G0W0@r2SCAN gives Lu2Co3Al (space group R-3m) a lifetime of electrons at 2 eV by G0W0 of 4.1 fs, an inelastic mean free path of electrons at 2 eV by G0W0 of 1.1 nm, an inelastic mean free path of electrons at 5 eV by G0W0 of 0.67 nm, a lifetime of holes at 2 eV by G0W0 of 4.4 fs and an inelastic mean free path of holes at 2 eV by G0W0 of 0.7 nm.
r2SCAN+U+rVV10 predicts that calcite-type VBO3 has a net moment of 0.40 μB/atom. In experiments on VBO3 (R-3c), the saturation moment per atom is 0.362 μB (single crystal, static magnetisation).
Boltzmann equation in the hybrid HSE06 predicts that Y2BeO4 (space group Pnma) has a share of the lattice thermal conductivity that is tunnelling between modes at 300 K by the Boltzmann equation in HSE06 of 13.00 %, a ratio of the best direction's lattice thermal conductivity to the worst's at 300 K by the Boltzmann equation in HSE06 of 1.41, a lattice thermal conductivity in its worst direction at 300 K by the Boltzmann equation in HSE06 of 3.44 W/(m K), a mean width of the phonons, as a share of their frequency, at 300 K by the Boltzmann equation in HSE06 of 4.30 %, a mean lattice thermal conductivity at 300 K by the Boltzmann equation in HSE06 of 3.97 W/(m K) and a mean lattice thermal conductivity in HSE06 at 300 K in grains of 20 nm of 2.14 W/(m K).
r2SCAN+rVV10 gives trigonal AgSn2Se3 (space group P-3m1, #164) an energy of formation of -0.36 eV/atom.